Calculated properties

crystal, space group, system, theory, remark, result, observed
magnesium cyanamide, "R-3m, no. 166", -, HSE06 hybrid DFT, -, unit-cell parameter a 3.275 Å; c 14.09 Å; density 2.448 g/cm^3; average distance from each atom to its closest neighbor 1.465 Å; smallest first-neighbour distance of magnesium 2.203 Å; distance from magnesium to the furthest atom in its first coordination sphere 2.203 Å, "a = 3.273, c = 14.128 Å (powder X-ray diffraction)"
CaLaBiZrO6, "R3, no. 146", -, r2SCAN meta-GGA, -, harmonic average of the effective mass of holes over crystal directions 2.195 m_0; median optical transition energy 7.587 eV, -
VCo4Ga3, Cmmm, Cmmm order with 42% unlike pairs, r2SCAN meta-GGA, -, total magnetic moment per atom 0.3 Bohr magnetons per atom, -
Ga5N2P2As, "Imm2, no. 44", uniaxially strained by +2% along [010], r2SCAN meta-GGA, -, distance from phosphorus to the furthest atom in its first coordination sphere 2.325 Å; mean lateral strain ε_lat -0.544 %, -
Mo2VSe2Te4, P3m1, +2% biaxial strain in the (0001) plane, rev-vdW-DF2, -, total magnetic moment per atom 0.1 Bohr magnetons per atom, -
tantalum(IV) sulfide, "R-3m, no. 166", uniaxially strained by +1.2% along [11-20], rev-vdW-DF2, -, atomic volume 19 Å³/atom, unstrained TaS2 (Fmm2): volume = 35.06 Å³/atom (diffraction)
TiNi3, "Pmmn, no. 59", at 5 GPa, r2SCAN meta-GGA, "doubtful: the average over energy may be far from the value at the Fermi level itself, and can even change the other way", density of states within about 0.2 eV of the Fermi energy 0.447 states/eV per atom, -
niobium dioxide, "I41/amd, no. 141", biaxially strained by +3% in the (001) plane, r2SCAN meta-GGA, -, density of states within about 0.2 eV of the Fermi energy 0.310 states/eV per atom; mean in-plane stress σ∥ (positive = tensile) 17.55 GPa, -
Pb6SSe4Te, "P3m1, no. 156", -, sX-LDA, -, calculated minimum direct band gap 0.624 eV, -
Pt12AlSi3, "P4/mmm, no. 123", -, MACE-MPA-0 (machine-learned potential), without LO-TO splitting, highest-frequency Γ mode without LO–TO splitting 253 cm-1, -
MgHg4S5, "P3m1, no. 156", "20% unlike-species pairs, P3m1 ordering", r2SCAN meta-GGA, -, calculated VBM–CBM gap 0.2 eV, -
Fe2Pd3Ni3, "Pmmm, no. 47", -, HSE06 hybrid DFT, doubtful: it relaxed to a cell whose proportions differ from the given one's by over 8%, bulk modulus 146 GPa, -